Simulation summary

| formula | space group | case | theory | remark | result | experiment |
|---|---|---|---|---|---|---|
| InGaAl2N4 | R3m | -3.6% biaxial strain in the (0001) plane, other dimensions held | PBE0 | - | computed minimum direct energy gap 2.871 eV | - |
| Cs3SeO4H | P-43m | - | mBJ | - | computed minimum direct energy gap 5.277 eV | - |
| AlAuIn2P2Sb2 | P1, #1 | - | hybrid DFT (HSE06) | - | computed minimum direct energy gap 1.175 eV; hole effective mass mh* harmonically averaged over directions 0.442 m_e | - |
| B3GaP4 | P3m1, #156 | - | hybrid DFT (HSE06) | doubtful | computed minimum direct energy gap 1.564 eV | - |
| MgO2Zn | Pmmn, #59 | - | DFT (PBEsol) | - | computed minimum direct energy gap 2.827 eV | MgO2Zn (alloy, P63mc): band gap 4.5 eV (film) |
| Ba2LuO6V | Fm-3m, #225 | on the lattice of Ba2ScVO6 | DFT (r2SCAN) | - | computed minimum direct energy gap 1.976 eV | - |
| B20 GeRu | - | -3% uniaxial strain along [001] | hybrid DFT (HSE06) | doubtful | computed minimum direct energy gap 0.507 eV | unstrained GeRu (B20 cubic, P213): band gap 0.15 eV (ceramic, electrical resistivity) |
| Ag3HfNaS4 | P-43m, #215 | - | HSE12s | - | computed minimum direct energy gap 3.082 eV | - |
| tetragonal CdCu2GeSe4 | - | +1.6% uniaxial strain along [100] | HSE12s | - | computed minimum direct energy gap 1.135 eV; total energy per atom referenced to zero strain 0.823 meV/atom; uniaxial stress (+ tensile, − compressive) 0.720 GPa | unstrained CdCu2GeSe4 (tetragonal stannite, I-42m): band gap 1.2 eV (single crystal, 300 K, optical absorption) |
| AlN7Sc5Y | R3m, #160 | -3% uniaxial strain along [1-100], other dimensions held | DFT (r2SCAN) | - | computed minimum direct energy gap 1.185 eV | - |
| AgScTe2 | P-421m, #113 | - | DD-r2SCANH | - | computed minimum direct energy gap 0.938 eV | - |
| 2H-SZn | - | +0.75% shear strain between [0001] and [1-100] | DD-RSH-CAM | - | computed minimum direct energy gap 4.144 eV | unstrained SZn (2H, P63mc): band gap 3.91 eV (2 K, gap at Gamma) |
| zinc blende SeZn | - | - | DD-r2SCANH | - | computed minimum direct energy gap 2.676 eV | band gap 2.7 eV (bulk) |
| theta-Al2O3 | - | +0.8% uniaxial strain along [100] | DD-PBE0 | - | computed minimum direct energy gap 8.260 eV | unstrained Al2O3 (α (sapphire), R-3c): band gap 8.8 eV |
| Si | C2/m, #12 | at 2 GPa | hybrid DFT (HSE06) | - | computed minimum direct energy gap 1.120 eV | Si (diamond, Fd-3m) at ambient pressure: smallest direct gap 3.4 eV (approximate) |
| MgZn4S4Se | R3m | - | HISS | - | computed minimum direct energy gap 3.427 eV | - |
| Al2S3 | Imm2, #44 | on the lattice of Al2Se3 | hybrid DFT (HSE06) | - | computed minimum direct energy gap 3.255 eV | unstrained Al2S3 (α, P61): band gap 4.1 eV (300 K) |
| MgZn2Se3 | I-4m2 | -3% biaxial strain in the (001) plane, other dimensions held | hybrid DFT (HSE06) | - | computed minimum direct energy gap 2.994 eV | - |
| BiBrS | P21/m, #11 | - | SCAN+rVV10 | - | computed minimum direct energy gap 1.899 eV | BiBrS (Pnma): smallest direct gap 2.03 eV (film, photothermal deflection spectroscopy) |
| MgS2Zn | P-4m2, #115 | +2% biaxial strain in the (001) plane, other dimensions held | DD-r2SCANH | - | computed minimum direct energy gap 4.274 eV | - |
| CsKBe2Br6 | Cm | +0.75% biaxial strain in the (100) plane | DFT (PBEsol) | - | computed minimum direct energy gap 4.505 eV | - |
| BrNSrZn | R-3m, #166 | - | DD-PBE0 | - | computed minimum direct energy gap 2.566 eV | - |
| BaZnO2 | Cmcm | +2% biaxial strain in the (010) plane, other dimensions held | hybrid DFT (HSE06) | - | computed minimum direct energy gap 3.691 eV; total energy per atom referenced to zero strain 8.213 meV/atom; ⟨σ∥⟩ (tension positive) 4.066 GPa | - |
| Cl4CuGa | I-4, #82 | -2% biaxial strain in the (001) plane | DFT (PBEsol) | - | computed minimum direct energy gap 2.045 eV | - |
| CdMgSSe | Pmm2, #25 | - | WC | - | computed minimum direct energy gap 1.474 eV | - |
| Cs5F4Cl | C2/m | +2.25% shear strain between [100] and [010] | DFT (r2SCAN) | - | computed minimum direct energy gap 5.801 eV | - |
| AlLiS2 | P-3m1, #164 | - | B1WC | - | computed minimum direct energy gap 4.427 eV | - |
| CdF6Tl2Zn | P4/mmm, #123 | at 4 GPa | DFT (PBEsol) | - | computed minimum direct energy gap 3.848 eV | - |
| MgSe2TeZn2 | Cmc21, #36 | - | PBEsol0 | - | computed minimum direct energy gap 2.582 eV | - |
| CsRbTe | P4/nmm, #129 | - | hybrid DFT (HSE06) | - | computed minimum direct energy gap 2.629 eV | - |
| K2Ba2BiSb | P-4m2 | - | optB86b-vdW | - | computed minimum direct energy gap 0.879 eV | - |
| Al3As2InP2 | Pmm2, #25 | - | MGGAC | - | computed minimum direct energy gap 2.110 eV | - |